Simulation summary

crystal	space group	case	theory	remark	result	expt.
Y4Co2In3Ga	Cm	-	GGA-PBEsol	-	density of states within about 0.4 eV of the Fermi energy 0.729 states/eV per atom	-
MoNi2Ti3	P4/mmm, #123	neutral Va_Ti (next to 4 Mo, 4 Ni and 6 Ti), calculated in a cell of 24 atoms	HSE06	-	density of states within about 0.4 eV of the Fermi energy 0.697 states/eV per atom	-
AuRu2Y3	P4/mmm, #123	-	r²SCAN+SOC	-	density of states within about 0.4 eV of the Fermi energy 0.471 states/eV per atom	-
Y2PdAg	P4/mmm	neutral C interstitial, 32-atom cell	r²SCAN+SOC	-	density of states within about 0.4 eV of the Fermi energy 0.631 states/eV per atom	-
CaSiZn	P63/mmc, #194	-	HSE12	-	density of states within about 0.4 eV of the Fermi energy 0.157 states/eV per atom	-
Ca2CuO3	Immm, #71	Ge_Cu, 1/5 substitution	optB88-vdW	-	density of states within about 0.4 eV of the Fermi energy 0.178 states/eV per atom	-
Ru9Ta2W	P4/mmm, #123	neutral W_Ru (site 1 of 4), calculated in a cell of 48 atoms	r²SCAN+SOC	-	density of states within about 0.4 eV of the Fermi energy 0.982 states/eV per atom	-
PdSe	R3m	neutral Pd-on-Se antisite, 30-atom cell	HSE06	-	density of states within about 0.4 eV of the Fermi energy 0.351 states/eV per atom	-
Cr3HfN7Ti3	I4mm, #107	-	r²SCAN+rVV10	not the ground state	density of states within about 0.4 eV of the Fermi energy 0.321 states/eV per atom; spin polarization around the Fermi energy 1.59 %; max. atomic spin moment m_s 2.511 Bohr magnetons	-
Ni	R-3m	-	HISS	doubtful: the run may have ended in a false, metastable or unconverged electronic or spin state	density of states within about 0.4 eV of the Fermi energy 0.215 states/eV per atom; spin polarization around the Fermi energy -0.88 %; max. atomic spin moment m_s 1.046 Bohr magnetons	Ni (Fm-3m): ordered moment = 0.62 μB (for Ni, neutron scattering)
CGeHf3N	P-3m1, #164	O_N, dopant: O, 12.5%	optPBE-vdW	-	density of states within about 0.4 eV of the Fermi energy 0.330 states/eV per atom	-
PdPt6Sn	P4/mmm, #123	Cd_Sn, 1/4 substitution	r²SCAN	-	density of states within about 0.4 eV of the Fermi energy 0.971 states/eV per atom	-
Zr3PtNiAuZn3	P3	neutral Au-on-Zr antisite, 27-atom cell	r²SCAN+SOC	-	density of states within about 0.4 eV of the Fermi energy 0.557 states/eV per atom	-
filled beta-Mn-type Mo3NNi2	-	neutral Va_Mo, calculated in a cell of 24 atoms	GGA-PBEsol	-	density of states within about 0.4 eV of the Fermi energy 0.785 states/eV per atom	-
C5Ta4V5W	P3m1, #156	B_C (site 1 of 5), dopant: B, 20%	LDA	-	density of states within about 0.4 eV of the Fermi energy 0.522 states/eV per atom	-
Rh3W	P63/mmc, #194	Ca_W, 1/6 substitution	GGA-PBEsol	-	density of states within about 0.4 eV of the Fermi energy 0.684 states/eV per atom	-
Co8RhS8	I4/mmm, #139	-	TM	-	density of states within about 0.4 eV of the Fermi energy 0.464 states/eV per atom	-
NbIr3	Pm-3m	Re substituting for Nb, 1 in 8	GGA-PBEsol	-	density of states within about 0.4 eV of the Fermi energy 0.470 states/eV per atom	-
Pd2SbZr	P63/mmc, #194	Si_Sb, 1/8 substitution	HISS	-	density of states within about 0.4 eV of the Fermi energy 0.390 states/eV per atom	-
GaPd2SrZn	I-4m2, #119	-	OFR2	-	density of states within about 0.4 eV of the Fermi energy 0.439 states/eV per atom	-
NiCu5Al4	Cm	neutral Al vacancy (next to 2 Al, 8 Cu and 1 Ni), 30-atom cell	r²SCAN	-	density of states within about 0.4 eV of the Fermi energy 0.327 states/eV per atom	-
Li2Ta3N5	C2/m	Nb substituting for Ta (site 2 of 3), 5.56% Nb	r²SCAN+SOC	-	density of states within about 0.4 eV of the Fermi energy 0.133 states/eV per atom	-
Ag5Sr2Zn5	Pmmm, #47	Ba_Sr (next to 10 Ag and 8 Zn), 1/4 substitution	GGA-PBEsol	-	density of states within about 0.4 eV of the Fermi energy 0.438 states/eV per atom	-
B2Ir5Sc2Si	P4/mbm, #127	neutral Sc_Ir (4-fold site), calculated in a cell of 40 atoms	GGA-PBEsol	-	density of states within about 0.4 eV of the Fermi energy 0.281 states/eV per atom	-
Nb5W4	I4/mmm	-	MS0	-	density of states within about 0.4 eV of the Fermi energy 0.772 states/eV per atom	-
In2Pd9Y	P4/mmm, #123	-	TM	-	density of states within about 0.4 eV of the Fermi energy 0.716 states/eV per atom	-
GaPt2Sc2	Immm, #71	-	GGA-PBEsol	-	density of states within about 0.4 eV of the Fermi energy 0.659 states/eV per atom	-
CdS2Sn2Te	Cmcm, #63	-	GGA-PBEsol	-	density of states within about 0.4 eV of the Fermi energy 0.148 states/eV per atom	-
Pd2PtSc	P4/mmm, #123	neutral Va_Sc, calculated in a cell of 32 atoms	BEEF-vdW	-	density of states within about 0.4 eV of the Fermi energy 0.815 states/eV per atom	-
WFe4Al	F-43m	-	rSCAN	-	density of states within about 0.4 eV of the Fermi energy 0.621 states/eV per atom; spin polarization around the Fermi energy 22.62 %; max. atomic spin moment m_s 2.375 Bohr magnetons	-
CuSc3	Immm, #71	neutral Sc_i, calculated in a cell of 36 atoms	HSE06	-	density of states within about 0.4 eV of the Fermi energy 0.795 states/eV per atom	-
CHf2Sb	P63/mmc, #194	neutral Hf_Sb, calculated in a cell of 32 atoms	GGA-PBEsol	-	density of states within about 0.4 eV of the Fermi energy 0.515 states/eV per atom	-